{"formula": "sulvanite copper niobium selenide", "sg": "P-43m, #215", "case": "structure relaxed at the r²SCAN level", "xc": "G₀W₀@HSE06", "theoretical E_g (direct) [eV]": 3.01, "observed": "smallest direct gap 2.45 eV (powder, optical absorption)"}
{"formula": "MgWPt6", "sg": "Fm-3m, #225", "xc": "r2SCAN", "zz component of the Pt electric-field-gradient tensor in its principal axis system [×10²¹ V/m²]": -7.60, "EFG asymmetry parameter η at the Pt site": 0.40}
{"formula": "CuPSe3", "sg": "C2/m", "xc": "r²SCAN+rVV10 shifted to the HSE06 gap", "refractive index at 589 nm": 1.94}
{"formula": "Sc2IrPd", "sg": "P4/mmm, #123", "case": "193Ir Mössbauer effect", "xc": "r2SCAN", "ΔE_Q(Ir) [mm/s]": -1.52, "zz component of the Ir electric-field-gradient tensor in its principal axis system [×10²¹ V/m²]": -9.87, "EFG asymmetry parameter η at the Ir site": 0.00}
{"formula": "interface between AuCu3 and AlGaN2(0001)", "xc": "r²SCAN with HSE06 band edges", "remark": "this method failed its lab check", "Schottky barrier to the conduction band [eV]": 1.71, "Schottky barrier to the valence band [eV]": 2.48}
{"formula": "CaAu2GeSe4", "sg": "I222, #23", "case": "197Au Mössbauer effect", "xc": "r²SCAN+rVV10", "ΔE_Q(Au) [mm/s]": -4.53, "zz component of the Au electric-field-gradient tensor in its principal axis system [×10²¹ V/m²]": -42.7, "EFG asymmetry parameter η at the Au site": 0.04}
{"formula": "monazite-type lanthanum vanadate", "case": "antisite vanadium on the La sublattice", "xc": "r²SCAN with HSE06 band edges", "(0/-) level relative to the valence band maximum [eV]": 3.52, "(0/-) level's depth below the conduction band minimum [eV]": 1.63, "(-/2-) level relative to the valence band maximum [eV]": 5.00, "(-/2-) level's depth below the conduction band minimum [eV]": 0.15}
{"formula": "anorthite (CAS2)", "sg": "P-1, #2", "case": "mobile holes (h⁺)", "xc": "HSE06 with spin–orbit coupling", "remark": "The holes are so heavy that they may hop rather than move in bands, which the calculation assumes", "maximum S²σ/τ at 300 K [×10¹⁰ W/(m K² s)]": 5.2}
{"formula": "EuSnI4", "sg": "P2/m, #10", "xc": "r²SCAN+U", "Weiss temperature [K]": 2.2}
{"formula": "MgSeO3·2H2O", "sg": "P21/c, #14", "case": "at T = 300 K", "xc": "r2SCAN", "κ_ph ∥ a [W/(m K)]": 3.5, "c-axis lattice thermal conductivity [W/(m K)]": 2.8}
{"formula": "R-3m RbErS2(10-14) on Fm-3m PbSe(110)", "xc": "r²SCAN+rVV10 with HSE06 band edges", "remark": "4f levels left out; this method missed its lab check", "barrier height for electrons going from PbSe to RbErS2 [eV]": 1.76}
{"formula": "AuIn8Sn2", "sg": "C2/m, #12", "xc": "r2SCAN", "zz component of the Au electric-field-gradient tensor in its principal axis system [×10²¹ V/m²]": -7.34, "EFG asymmetry parameter η at the Au site": 0.08, "abs(C_Q) for Au [MHz]": 97.1, "frequency of the uppermost Au NQR line [MHz]": 48.6}
{"formula": "Y4Pt", "sg": "I4/m", "xc": "r2SCAN", "zz component of the Y electric-field-gradient tensor in its principal axis system [×10²¹ V/m²]": 4.06, "EFG asymmetry parameter η at the Y site": 0.16, "zz component of the Pt electric-field-gradient tensor in its principal axis system [×10²¹ V/m²]": 7.86, "EFG asymmetry parameter η at the Pt site": 0.00}
{"formula": "V3PtC", "sg": "R-3m, #166", "xc": "r2SCAN", "formation energy from the elements [eV/atom]": -0.55}
{"formula": "CaPd5Au2", "sg": "I4/mmm, #139", "xc": "r2SCAN", "zz component of the Au electric-field-gradient tensor in its principal axis system [×10²¹ V/m²]": 22.6, "EFG asymmetry parameter η at the Au site": 0.13}
{"formula": "MgCr2S4 (magnesium thiochromite)", "sg": "P-3m1, #164", "xc": "r²SCAN with spin–orbit coupling", "MAE per unit volume [MJ/m³]": 0.021, "magnetic anisotropy energy (MAE) [meV per magnetic atom]": 0.0079}
{"formula": "CoRh5Pt6", "sg": "Immm", "xc": "r²SCAN with spin–orbit coupling", "Co orbital magnetic moment (spin quantization axis along c) [Bohr magnetons]": 0.066}
{"formula": "Ca4GeSi", "sg": "R-3m", "xc": "HSE06 with spin–orbit coupling", "intrinsic Seebeck coefficient along the a axis at 600 K [μV K⁻¹]": -652, "intrinsic Seebeck coefficient along the a axis at 900 K [μV K⁻¹]": -442, "undoped thermopower at 600 K with ∇T along c [μV K⁻¹]": -669, "undoped thermopower at 900 K with ∇T along c [μV K⁻¹]": -450}
{"formula": "La3Pt2", "sg": "R-3, #148", "xc": "r2SCAN", "zz component of the Pt electric-field-gradient tensor in its principal axis system [×10²¹ V/m²]": -19.2, "EFG asymmetry parameter η at the Pt site": 0.38}
{"formula": "pyrite-type RuS2", "sg": "Pa-3", "case": "on the r2SCAN structure", "xc": "G₀W₀@r²SCAN", "theoretical bandgap [eV]": 1.21, "observed": "band gap 1.3 eV (pyrite, indirect, approximate, optical absorption)"}
{"formula": "rhombohedral LAO", "case": "complex formed by an Al vacancy and a Mg substitutional on Al", "xc": "r2SCAN", "remark": "the host may rearrange around Mg_Al–v_Al(0); a level of Mg_Al–v_Al may be missing", "metastable (+/0) level relative to the valence band maximum [eV]": -0.21, "metastable (0/-) level relative to the valence band maximum [eV]": 0.47}
{"formula": "Y3Au2In4", "sg": "C2/m, #12", "case": "197Au Mössbauer effect", "xc": "r2SCAN", "ΔE_Q(Au) [mm/s]": 3.20, "zz component of the Au electric-field-gradient tensor in its principal axis system [×10²¹ V/m²]": 29.8, "EFG asymmetry parameter η at the Au site": 0.29}
{"formula": "SnAs4Te7", "sg": "P-3m1, #164", "case": "electron carriers", "xc": "HSE06 with spin–orbit coupling", "S (300 K, doping 1e+21 cm⁻³) [μV K⁻¹]": -45}
{"formula": "Zn4MnTe4Se", "sg": "I-4, #82", "xc": "r²SCAN+rVV10", "one-dimensional rms displacement of Zn atoms at 0 K [Å]": 0.050, "one-dimensional rms displacement of Mn atoms at 0 K [Å]": 0.051, "one-dimensional rms displacement of Te atoms at 0 K [Å]": 0.040, "one-dimensional rms displacement of Se atoms at 0 K [Å]": 0.043}